DFT results

At the DFT-PBEsol level, tetragonal O$_{3}$W [#129] (+2.25% uniaxial strain parallel to [001]) shows a calculated E$_{g}$ (direct) of 0.538 eV. Measurements on unstrained O3W (P21/c) find a smallest direct gap of 3.5 eV (direct optical gap, photoelectrochemical).

At the SCAN level, trigonal Al$_{2}$CS [#156] (-2.4% biaxial strain parallel to (11$\bar{2}$0)) shows a calculated energy gap of 1.82 eV.

According to DFT (LDA), trigonal ordered Sn$_{0.5}$Ge$_{0.25}$Si$_{0.25}$ [#156] (+0.75% biaxial strain parallel to (0001)) has an atomic volume of 26.8 Å³ per atom.

According to optB88-vdW, CsNbF6 [R-3] (-1.5% uniaxial strain along [0001]) has a calculated energy gap of 5.37 eV.

At the HSEsol level, orthorhombic CrCs$_{3}$F$_{12}$Ti$_{2}$ [#38] shows a magnetization M of 0.28 μB/atom.

According to DFT-PBEsol, orthorhombic Hf$_{2}$O$_{8}$TiZr [#25] has a formation energy of -3.44 eV per atom.

At the DFT-PBE level, orthorhombic Hf$_{2}$MgO$_{5}$ [#63] (keeping the MgTi$_{2}$O$_{5}$ lattice) shows an average nearest-neighbour interatomic distance of 1.934 Å and an average nearest-neighbor distance at the 6-coordinate Hf site of 2.027 Å.

At the DFT-PBEsol level, trigonal ordered In$_{0.5}$Ga$_{0.5}$As [#156] (-0.75% biaxial strain parallel to (11$\bar{2}$0)) shows an atomic volume of 25.3 Å³ per atom.

At the MACE-MPA-0 (machine-learned potential) level, cubic ordered InAs$_{0.75}$P$_{0.25}$ [#215] shows a G$_{Hill}$ of 22.53 GPa, a Hill Young's modulus E$_{H}$ of 59.68 GPa, an elastic constant C$_{11}$ of 74.22 GPa, an elastic constant C$_{12}$ of 48.02 GPa, an elastic constant C$_{44}$ of 32.38 GPa and a Voigt-Reuss-Hill Poisson ratio ν$_{VRH}$ of 0.325.

At the PBE+D3(BJ) level, orthorhombic AsF$_{8}$Ta [#65] (at 1.5 gigapascals) shows an a-axis length of 5.757 Å, a cell length b of 7.141 Å, a c-axis lattice parameter of 6.777 Å, a D$_{calc}$ of 4.861 g/cc and an average nearest-neighbour interatomic distance of 1.905 Å.

According to PBEsol0, trigonal Ga$_{3}$PSb$_{2}$ [#156] (at 4.5 gigapascals) (remark: doubtful: the step to a band edge, which was taken from another method's bands, may not hold here) has a calculated E$_{g}$ (direct) of 0.351 eV.

According to DFT-r2SCAN, hexagonal CoSi [#194] (remark: doubtful: it includes the strain energy of another functional's geometry) has an energy relative to the P213 phase of 702.4 meV per atom.

At the PET-OMat-S (machine-learned potential) level, Au3Ge [Fm-3m] (at 10 GPa) shows an atomic volume of 16.9 Å³ per atom.

At the DFT-PBEsol level, orthorhombic Al$_{2}$CoPt$_{2}$ [#44] shows an atomic volume of 13.6 Å³ per atom.

At the PET-OMat-S+D3(BJ) (machine-learned potential) level, zinc blende MgTe shows an atomic volume of 33.1 Å³ per atom. As measured, MgTe (P63mc) has a volume of 32.42 Å³/atom (diffraction).

At the DFT (LDA) level, CuSnO2 [P4mm] (remark: doubtful) shows an average DOS within approximately ±0.2 eV of the Fermi level of 0.361 states/eV per atom.